Within HSEsol, In₃Zr [I4/mmm] (-1.2% biaxial strain in the (001) plane) (remark: without LO-TO splitting) is found to have a highest Γ-point phonon frequency of 205 cm^-1. CsFH [C2/m] (+1.5% uniaxial strain along [100]) was studied in CAM-B3LYP, where its theoretical direct band gap equals 10.40 eV. AlAs₃In₂ [C222₁] was studied in mTASK, where its hole effective mass (harmonic mean over directions) equals 0.194 mₑ. BiTaO4 [I41/a] was studied in r²SCAN, where its lowest optical phonon frequency at Γ (imaginary shown as negative) equals 59.86 cm^-1. Within r²SCAN, Li₂Sc₃Zn [P4/mmm] is found to have a D(E) averaged from about 0.2 eV below to about 0.2 eV above E_F of 1.101 states/eV per atom, a Hill-averaged shear modulus G_H of 23.80 GPa, a modulus of elasticity (Hill average) of 60.82 GPa, an elastic modulus C11 of 69.63 GPa, an elastic modulus C12 of 41.56 GPa and an elastic modulus C13 of 34.37 GPa. zinc-blende cadmium sulfide was studied in AM05, where its volume per atom equals 25.2 A^3/atom. In experiments on it, the volume is 24.81 Å³/atom (diffraction). Ce₃Ni₂O₆ [I4/mmm] was studied in WC, where its D(E) averaged from about 0.4 eV below to about 0.4 eV above E_F equals 1.370 states/eV per atom, its spin polarization ratio near the Fermi energy equals 51.20 % and its largest atomic spin magnetic moment equals 0.512 Bohr magnetons. Cu₃La₆Ni [Amm2] was studied in r²SCAN, where its density equals 6.720 g/cc, its average distance from each atom to its closest neighbor equals 3.064 Å, its lattice constant a equals 5.143 Å, its b equals 5.145 Å, its length of lattice vector c equals 20.22 Å and its average distance from Cu to its 8 nearest neighbors equals 3.123 Å. zinc-blende magnesium oxide was studied in HSE06+BSE, where its binding energy of the lowest zero-momentum exciton equals 0.660 eV, its lowest bright exciton energy equals 4.532 eV and its 589 nm refractive index with excitonic contributions included equals 1.826. Experiment gives MgO (Fm-3m) a refractive index of 1.74 (at 589 nm). Experiment gives MgO (rocksalt, Fm-3m) an exciton binding energy of 140 meV. Within PBEsol+D3(BJ), AlInN₂ [R3̄m] (at 6 GPa) is found to have a theoretical E_gap of 2.28 eV. When Al0.5In0.5N (alloy, wurtzite, P63mc) is measured, the optical gap is 2.56 eV (film, sputtered on sapphire, degenerate n-type 10^20-10^21 cm-3, Burstein-Moss shifted). AgAuRb₂Te₂ [P6̄m2] (on the lattice of K2AgAuTe2) was studied in HSE06 (remark: doubtful), where its theoretical direct band gap equals 0.200 eV. Ge₃Si₂Sn [Cm] (-1% biaxial strain in the (001) plane) was studied in r²SCAN, where its lattice constant a equals 13.30 Å, its b equals 4.011 Å, its length of lattice vector c equals 5.769 Å, its density equals 4.676 g/cc, its average distance from each atom to its closest neighbor equals 2.416 Å and its distance from tin to the closest atom in its first coordination shell equals 2.587 Å.